First-principles data

When the cesium rubidium telluride CsRbTe in P4/nmm, #129 (+1.5% isotropic strain within the (001) plane) is calculated with PET-MAD-S 1.6 (machine-learned potential), the volume is 56.5 Å³/atom. We ran SevenNet-0+D3(BJ) (machine-learned potential) on BTe in P-3m1, #164 (remark: doubtful: it relaxed to a cell whose proportions differ from the given one's by over 8%) and found that its volume is 19.3 Å³/atom. We ran GW (G0W0@r²SCAN) on ilmenite-type zinc tin trioxide and found that its theoretical band gap is 3.46 eV. When it is measured, the band gap is 3.7 eV (powder, optical absorption). When IrAg7 intermetallic in Fm-3m, #225 (+1.5% isotropic strain within the (001) plane) is calculated with WC, the theoretical band gap is 0.00 eV. When W3Mo5 intermetallic in C2, #5 is calculated with EAM (force field) (remark: without LO-TO splitting), the top optical phonon is 278 cm-1. When CaBi2S4 in R-3m is calculated with r²SCAN+D3(BJ), the theoretical band gap is 1.55 eV. We ran PBEsol on B20 AuBe and found that its electron-phonon coupling constant λ is 0.627 and its electrons' mean free path at 300 K is 7.662 nm. In experiments on it, the electron–phonon coupling constant is 0.54 (cubic FeSi-type B20, by McMillan's formula, specific heat and McMillan inversion). We ran rSCAN on hexagonal InFeO3 (P = 3 GPa) (remark: not the ground state) and found that its largest spin moment on one atom is 4.067 μB. When the rubidium palladium sulfide Rb2PdS2 in Immm, #71 (uniaxial strain ε = +1% along [100]) is calculated with r2SCAN, the lowest optical phonon at the zone centre (negative if imaginary) is 57.92 cm⁻¹, the mean electronic relative permittivity is 5.135 and the long-wavelength refractive index (mean over directions) is 2.266. We ran PBEsol on the lanthanum yttrium tantalum oxide LaYTa2O8 in P2, #3 (+1.2% isotropic strain within the (001) plane) and found that its static permittivity is 19.1. When Al3Ga2PAs4 in Imm2, #44 is calculated with r2SCAN (remark: without LO-TO splitting), the top optical phonon is 426 cm-1. We ran SCAN+rVV10 on the cesium tantalum bismuth oxide Cs3Ta2BiO9 in P-3m1, #164 and found that its volume is 14.4 Å³/atom. We ran PBEsol on the barium strontium oxide Ba4SrO5 in I4/m, #87 and found that its hole mass (harmonic mean over directions) is 0.944 m_e, its shear modulus (Hill average) is 39.81 GPa, its Young's modulus (Hill average) is 102.3 GPa, its elastic constant C11 is 136.1 GPa and its elastic constant C12 is 52.57 GPa. When the magnesium yttrium gold silicide Mg3Y3AuSi2 in P-62m, #189 is calculated with PET-OMat-S (machine-learned potential), the volume is 21.8 Å³/atom. When Y2SH4 in R-3m, #166 is calculated with TM, the mean electron mass is 0.52 m_e. We ran PBEsol on the rubidium lanthanum bismuth selenide Rb2LaBiSe4 in P2/m, #10 and found that its theoretical band gap is 1.76 eV. When Ag2TeI4 in I4/m, #87 is calculated with GFN1-xTB (tight binding), the elastic constant C33 is 29.78 GPa, the elastic constant C44 is 4.68 GPa, the Poisson's ratio (Hill average) is 0.242, the longitudinal speed of sound in a polycrystal is 1.818 km/s, the transverse speed of sound in a polycrystal is 1.061 km/s and the elastic Debye temperature is 106.8 K. When CaS2O6 in R3, #146 is calculated with r²SCAN+D3(BJ) (remark: without LO-TO splitting), the top optical phonon is 1230 cm-1. We ran PET-MAD-S 1.6+D3(BJ) (machine-learned potential) on Sn5GeAs6 in Cm, #8 (remark: without LO-TO splitting) and found that its top optical phonon is 267 cm-1. When Pd2AgSn2 in P-3m1 is calculated with r²SCAN+D3(BJ), the energy of formation is -0.37 eV/atom. We ran HSE06 on Zr4SnC2Se in P-6m2 and found that its theoretical band gap is 0.00 eV. We ran optB88-vdW on the lanthanum gold selenide LaAuSe2 in Pnnm, #58 (-3% isotropic strain within the (010) plane) and found that its volume is 27.9 Å³/atom. When BeHgGe2P4 in I-4, #82 is calculated with HSE06 (remark: without LO-TO splitting), the top optical phonon is 536 cm-1. We ran PBEsol on the cesium iridium sulfide CsIrS2 in R3m, #160 and found that its lowest optical phonon at the zone centre (negative if imaginary) is 67.45 cm⁻¹, its mean electronic relative permittivity is 9.558, its mean lattice thermal conductivity at 300 K is 12.48 W/(m K), its lattice thermal conductivity across the c axis at 300 K is 17.03 W/(m K), its lattice thermal conductivity along the c axis at 300 K is 3.384 W/(m K) and its mean lattice thermal conductivity at 300 K with a single isotope of each element is 12.63 W/(m K).